DFT results

Q: What does PET-OMAD-S (machine-learned potential) give for Y2ScAlO6 (space group P4/mmm)?
A: The volume is 11 Å³/atom.

Q: What does PBEsol give for BaAl2ZrO6 (space group P2_1/m) (3 GPa)?
A: The longest distance from O to its first shell of neighbours is 1.869 Å and the change in volume is -3.716 %.

Q: What does EAM (force field) give for FePdPt2 (space group I4/mmm)?
A: The volume is 14 Å³/atom.

Task: estimate the GFN1-xTB (tight binding) result for ordered Sn0.125Ge0.125Si0.75 (space group Cm).
Answer: volume 23 Å³/atom

Task: estimate the HSE06@PBE result for NaCsGeCl6 (space group F-43m).
Answer: computed band gap 2.8 eV

In experiments on GeTe (R3m), the bulk modulus is 49.9 GPa.
Task: estimate the PBEsol result for GeTe (space group P6_3/mmc).
Answer: bulk modulus 54 GPa

Q: What does LDA give for Sr2RuSnO6 (space group I4/m) (remark: not the ground state)?
A: The density of states within about 0.2 eV of the Fermi level is 0.493 states/eV per atom, the spin polarisation near the Fermi level is -96.78 % and the largest spin moment on one atom is 1.315 μB.

Q: What does PBE0@PBE give for SnPtS4 (space group P2/m) (+1% (100) biaxial strain, out-of-plane dimension fixed)?
A: The computed smallest direct gap is 2.292 eV.

Q: What does PET-OMat-S (machine-learned potential) give for VTa2NbS8 (space group Pmmm)?
A: The volume is 20 Å³/atom.

Task: estimate the PBEsol result for ordered Rb0.4K0.6Cl (space group C2/m) (-2% (001) biaxial strain).
Answer: electron effective mass 0.37 m_e

When unstrained AlRu (Pm-3m) is measured, the band gap is 0 eV (metallic, no gap).
Task: estimate the PBE result for B2 AlRu (space group Pm-3m) (under uniaxial strain of -1% in the [111] direction).
Answer: computed band gap 0.0 eV

Measurements on GaSe (P-6m2) find a volume of 24.14 Å³/atom (diffraction).
Q: What does r²SCAN+D3(BJ) give for 2H ε-GaSe?
A: The volume is 25 Å³/atom.

Q: What does PBE give for CoAuFeGe2 (space group Pmma)?
A: The largest spin moment on one atom is 2.210 μB.

Task: estimate the PBE result for InAuO (space group Cmme) (-2.25% (001) biaxial strain).
Answer: density of states within about 0.2 eV of the Fermi level 0.080 states/eV per atom, energy relative to the unstrained cell 2.592 meV/atom and mean in-plane stress, positive in tension -0.804 GPa

Q: What does PET-OMAD-S+D3(BJ) (machine-learned potential) give for GaAl6SbAs6 (space group Imm2) (remark: without LO-TO splitting)?
A: The highest zone-center phonon is 388 cm-1.

Q: What does PBE give for GeSiCSn (space group R3m) (+1.2% (10-10) biaxial strain)?
A: The density of states within about 0.2 eV of the Fermi level is 0.244 states/eV per atom, the energy relative to the unstrained cell is 2.674 meV/atom and the mean in-plane stress, positive in tension is 1.908 GPa.

Q: What does r²SCAN+D3(BJ) give for ordered InSe0.75S0.25 (space group P3m1)?
A: The volume is 28 Å³/atom.

Q: What does PBE+D3(BJ) give for ordered In0.75Ga0.25Se (space group P3m1) (under uniaxial strain of -0.5% in the [0001] direction)?
A: The volume is 28 Å³/atom.

Q: What does PBE give for Ge2As2Te5 (space group P-3m1) (at 0.5 GPa) (remark: doubtful: the gap is so narrow that the bands may be inverted)?
A: The electron effective mass is 0.08 m_e.

Experimentally, unstrained TlBr (cubic, Pm-3m) has a band gap of 2.68 eV (298 K).
Q: What does WC give for CsCl-type TlBr (in the TlCl lattice)?
A: The computed band gap is 1.1 eV.

Task: estimate the PBE result for CrMoN2 (space group P-3m1) (remark: doubtful; without LO-TO splitting).
Answer: highest zone-center phonon 618 cm-1

Experiment gives unstrained ScAl2 (C15 (Cu2Mg type), Fd-3m) a band gap of 0 eV (a metal, no gap).
Q: What does PBEsol give for cubic Laves phase ScAl2 (under uniaxial strain of +0.75% in the [111] direction)?
A: The computed band gap is 0.0 eV.

Q: What does PBE+D3(BJ) give for CuZnAs (space group F-43m) (+2% biaxial strain in the (001) plane, other dimensions held)?
A: The density of states within about 0.2 eV of the Fermi level is 0.121 states/eV per atom.

Q: What does PET-MAD-S 1.6 (machine-learned potential) give for ZnGaAl (space group P4mm) (remark: doubtful: it relaxed to a cell whose proportions differ from the given one's by over 8%)?
A: The bulk modulus is 67 GPa.